| Formula | Space group | Case | experiment | Theory | Remark | Result |
|---|---|---|---|---|---|---|
| tetragonal CaZrO3 | P4/mbm, no. 127 | - | - | PBEsol | - | elastic Debye temperature θ_D 636.4 K |
| Lu2TaN3O | Immm | - | - | HISS | - | theoretical direct gap E_g,dir 1.771 eV |
| MnIrPt6 | I4/mmm | -1.2% biaxial strain in the (001) plane | - | r2SCAN+rVV10 | - | density of electronic states g(E) within roughly 0.4 eV on either side of the Fermi level 0.971 states/eV per atom; highest spin moment of any atom 4.255 μ_B |
| Fe4IrAl5 | P4/mmm | - | - | PET-OMat-S (machine-learned potential) | - | elastic stiffness constant C44 128.1 GPa; ν_VRH 0.274; longitudinal wave speed c_L in a polycrystal 6.380 km s⁻¹; transverse elastic wave velocity in the polycrystal 3.562 km s⁻¹; elastic Debye temperature θ_D 512.1 K |
| Fe3Sn | P63/mmc | +0.5% biaxial strain in the (10-10) plane | unstrained Fe3Sn (P63/mmc): volume 13.98 Å³/atom (diffraction) | r²SCAN | - | mean atomic volume 14.2 A^3/atom |
| orthorhombic Au4MnNiGe2S8 | Amm2, no. 38 | - | - | PBEsol | - | mean atomic volume 20.2 A^3/atom |
| monoclinic ordered GeSe0.25S0.75 | Pm, no. 6 | Pm configuration, 50% heteroatomic pairs | - | HSE06 | doubtful: it includes the strain energy of another functional's geometry | total energy with respect to the Cm-ordered phase -1.141 meV per atom |
| cubic CaGeBr6 | Fm-3m, no. 225 | - | - | r²SCAN | - | formation enthalpy -1.08 eV/atom |
| CrPd3 | I4/mmm | at 2.5 GPa | - | r²SCAN | - | (V − V_0)/V_0 -1.462 % |
| orthorhombic BeAg2GeSe4 | Aem2, no. 39 | - | - | MACE-MPA-0 (machine-learned potential) | - | bulk modulus 46 GPa |
| rhombohedral Pb2Se3 | R-3c, no. 167 | under biaxial strain of -0.5% in the (0001) plane | - | GFN1-xTB (tight binding) | - | mean atomic volume 27.4 A^3/atom |
| tetragonal ordered In0.75Ga0.25As | I4/mmm, no. 139 | under biaxial strain of -1.6% in the (001) plane | - | r²SCAN | - | cell parameter a 5.527 Å; lattice constant c 11.29 Å; D_calc 6.875 g cm⁻³; mean distance to the closest neighbouring atom 2.725 Å; minimum first-shell distance around Ga 2.659 Å; largest Ga–ligand distance in the first coordination shell 2.763 Å |